First-principles data

With HSE06, we obtain for RuPtO4 (Cmmm) (-2.4% biaxial strain in the (001) plane) (remark: doubtful: the run may have ended in a false, metastable or unconverged electronic or spin state) a theoretical energy band gap of 0.00 eV. Calculations on GaInTe (#156) (+1% uniaxial strain along [0001]) with r²SCAN yield a theoretical energy band gap of 0.00 eV. Calculations on AlGaCdSe₃Te (#1) (on the lattice of CdInAlSe3Te) with evGW0@r2SCAN yield a theoretical energy band gap of 2.79 eV. With r²SCAN, we obtain for Ta6O (C2/m) (+2.4% biaxial strain in the (001) plane) a theoretical energy band gap of 0.00 eV. Calculations on barium trisulfide (#63) (on the lattice of BaSe3) with HSE06 yield a theoretical energy band gap of 2.19 eV. Experiment gives BaS3 (P-421m) a band gap of 2.51 eV (nanostructure, diffuse reflectance). Calculations on AgCaSrSb (#216) with mTASK yield a theoretical energy band gap of 0.58 eV. With PBEsol, we obtain for cesium hexafluorobromate(V) (#166) a theoretical energy band gap of 4.01 eV. With ωB97X, we obtain for CaBa₂GeTe₄ (#10) (on the lattice of Ba2CaSnTe4) a theoretical energy band gap of 6.33 eV. Calculations on GaIr₂Mg (#123) (+1.5% biaxial strain in the (100) plane) with LDA yield a theoretical energy band gap of 0.00 eV. Calculations on GaAgHf (#187) (on the lattice of HfAgSi) with PBEsol yield a theoretical energy band gap of 0.00 eV. With r2SCAN+rVV10, we obtain for BiInCu (#186) a theoretical energy band gap of 0.00 eV. Calculations on GaInSc₂N₄ (#160) with GW (G0W0 from r2SCAN) yield a theoretical energy band gap of 2.03 eV. With PBEsol+DMFT, we obtain for Ir₂CuCr₃Zr₆ (#65) a theoretical energy band gap of 0.00 eV. Calculations on Nb2GaAl3 (R-3m) with HISS yield a theoretical energy band gap of 0.00 eV. Calculations on Ga₂Cu₂ZrY (#187) with SOGGA11 yield a theoretical energy band gap of 0.00 eV. Calculations on WSnBaO₆ (#149) with r²SCAN yield a theoretical energy band gap of 2.89 eV. With DD-r2SCANH, we obtain for HgZnAu₂Cs₂Te₄ (#21) a theoretical energy band gap of 2.08 eV. Calculations on Zn₂CuPd (#59) with HSE06 yield a theoretical energy band gap of 0.00 eV. Calculations on RbCsS (#216) with RS-DDH yield a theoretical energy band gap of 3.79 eV. With HSE06, we obtain for Sc2O2S (P-3m1) (+3% biaxial strain in the (0001) plane, other dimensions held) a theoretical energy band gap of 3.20 eV. Calculations on Ga₅In₃Se₅S₃ (#156) (at 1 GPa) with HSE06+D3(BJ) yield a theoretical energy band gap of 1.63 eV. Calculations on sulfur(IV) oxide (#4) with LDA (remark: doubtful: it relaxed to a cell whose proportions differ from the given one's by over 8%) yield a theoretical energy band gap of 1.82 eV. Calculations on ScHfAl (P4/nmm) with HSEsol+SOC yield a theoretical energy band gap of 0.00 eV. Calculations on YFClI (R3m) with r2SCAN+D3(BJ) yield a theoretical energy band gap of 3.20 eV. Calculations on Ga3AsSb2 (Imm2) with r²SCAN yield a theoretical energy band gap of 0.34 eV. With SCAN0, we obtain for SnPdZr (#216) (-1% biaxial strain in the (111) plane) a theoretical energy band gap of 1.44 eV. With LC-ωPBE, we obtain for thallium mononitrate (#160) (on the lattice of KNO3) a theoretical energy band gap of 8.83 eV. With HSE06, we obtain for Pt₃Ru (#65) a theoretical energy band gap of 0.00 eV. With BEEF-vdW, we obtain for Zr₃WSi₃Ge (#6) a theoretical energy band gap of 0.00 eV. Calculations on SnPbMg₂S₄ (#10) with PBEsol0 yield a theoretical energy band gap of 1.67 eV. Calculations on AlRu₅ (#189) with r2SCAN+SOC yield a theoretical energy band gap of 0.00 eV. With r2SCAN+D3(BJ)-ATM, we obtain for ZrNbWPd (Immm) (+1% uniaxial strain along [010]) a theoretical energy band gap of 0.00 eV.